[DFT-LDA] Cd3PbS4 [Pm-3m] (remark: doubtful: it includes the strain energy of another functional's geometry): ΔH_mix relative to PbS (Fm-3m) and CdS (Fm-3m) = 54.48 meV/atom
[vdW-DF-C09] β-Al2TiO5 [Cmcm]: calculated minimum direct band gap = 3.351 eV
[GGA-PBEsol] rubidium magnesium mercury fluoride (Rb2MgHgF6) [Fm-3m, #225]: ΔHf = -2.6 eV atom⁻¹
[r²SCAN+D4] calcium fluoride (CaF2) [Fm-3m, #225], ε_[110] = +1%, uniaxial: lowest ω_opt(Γ) (< 0 if imaginary) = 255.8 1/cm, direction-averaged optical dielectric constant = 2.193, mean long-wavelength refractive index = 1.481; vs measured: unstrained CaF2 (Fm-3m): refractive index = 1.433 (powder, at 589 nm, grain immersion); unstrained CaF2 (fluorite, Fm-3m): electronic permittivity = 2.044 (200 K)
[MACE-MPA-0 (machine-learned potential)] TaP [I41md], -0.8% biaxial strain in the (001) plane: lowest ω_opt(Γ) (< 0 if imaginary) = 106.6 1/cm
[GGA-PBEsol] francium cesium silver fluoride (Fr2CsAgF6) [Fm-3m, #225]: electronic density of states near the Fermi level (within about 0.2 eV) = 0.871 states/eV per atom
[AM05] Br6MgRbSb [P312, #149]: ΔHf = -1.2 eV atom⁻¹
[rVV10] F5N2P [P1, #1] (remark: without LO-TO splitting): highest optical phonon frequency at Γ = 2317 1/cm